Simulation summary

| formula | space group | case | theory | remark | volume per atom [Å^3/atom] | experiment |
|---|---|---|---|---|---|---|
| BaCa3Pd | I4mm | - | r2SCAN+D3(BJ)-ATM | - | 39.0 | - |
| corundum V2O3 | R-3c | -1% biaxial strain in the (11-20) plane | DFT (r2SCAN) | doubtful | 10.0 | unstrained V2O3 (R-3c): volume 9.86 Å³/atom (diffraction) |
| HgTe | F-43m | +1% biaxial strain in the (110) plane | vdW-DF3-opt2 | - | 36.3 | unstrained HgTe (F-43m): volume 34.01 Å³/atom (diffraction) |
| Cd2SnSiP4 | I-4 | -1.2% biaxial strain in the (110) plane | mBEEF | - | 23.0 | - |
| Ba3NiO4 | R-3c | - | r2SCAN+rVV10 | - | 18.1 | - |
| ZrSnO4 | Cmmm | - | MACE-MPA-0 (machine-learned potential) | - | 13.0 | - |
| YScO2 | R-3m | - | HISS | - | 16.6 | - |
| V2Co3Ni | Cmmm | at 2.5 GPa | WC | - | 10.8 | - |
| Ga3NSb2 | I-4m2 | - | DFT (LDA) | - | 21.3 | - |
| ZrVBr6 | P-31m | - | rVV10 | - | 29.8 | - |
| RbK3Zn2Se4 | Cm | - | DFT (LDA) | - | 28.0 | - |
| full-Heusler TaFe2Al | Fm-3m | - | PET-MAD-S 1.6+D3(BJ) (machine-learned potential) | - | 12.5 | - |
| SnGe4 | R3m | - | GFN1-xTB (tight binding) | - | 25.9 | - |
| Cu3VS3Se | R3m | - | vdW-DF3-opt2 | - | 19.5 | - |
| ScSBr | C2/m | - | HSE06+D3 | - | 29.2 | - |
| NbIrCo4 | F-43m | - | hybrid DFT (HSE06) | - | 12.8 | - |
| In3Al2As3Sb2 | R3m | +1.5% biaxial strain in the (10-10) plane | hybrid DFT (HSE06) | - | 29.3 | - |
| RbSnSe2F | P21/m | - | WC | - | 26.4 | - |
| Rh3P2 | P-4m2 | - | hybrid DFT (HSE06) | - | 13.6 | - |
| Cs2La2SSe3 | P3m1 | -0.75% biaxial strain in the (0001) plane | DFT (r2SCAN) | - | 35.1 | - |
| InAlP2 | P3m1 | +1.5% biaxial strain in the (0001) plane | DFT (r2SCAN) | - | 23.5 | - |
| SnO | Pmn21 | - | rev-vdW-DF2 | doubtful: it relaxed to a cell whose proportions differ from the given one's by over 8% | 19.6 | SnO (P4/nmm): volume 18.13 Å³/atom (296 K, diffraction) |
| HgZn3Se3Te | P3m1 | - | DFT-PBEsol | - | 25.2 | - |
| PdSb2 | Pnnm | - | DFT (r2SCAN) | - | 23.9 | PdSb2 (Pa-3): volume 22.45 Å³/atom (diffraction) |
| AlTe | R3m | at 6 GPa | MACE-MPA-0+D3(BJ) (machine-learned potential) | - | 26.4 | - |
| Mg2AuZn3 | R-3m | - | AM05 | - | 16.4 | - |
| Rb2CdGeS4 | I-4 | - | SCAN | - | 28.3 | - |
| δ-GaSe | P63mc | -2% uniaxial strain along [1-100] | rVV10 | - | 25.4 | unstrained GaSe (P63mc): volume 24.41 Å³/atom (diffraction) |
| TiGaB | P-6m2 | -1% biaxial strain in the (0001) plane | hybrid DFT (HSE06) | - | 11.9 | - |
| CuPS3 | P42/mnm | at 8 GPa | r2SCAN+D4 | - | 17.2 | - |
| Ti2Cu3 | C2/m | - | DFT-PBEsol | - | 13.4 | Ti2Cu3 (I4/mmm): volume 13.77 Å³/atom (diffraction) |
| SrPbCu4O4 | I-4m2 | - | hybrid DFT (HSE06) | - | 15.0 | - |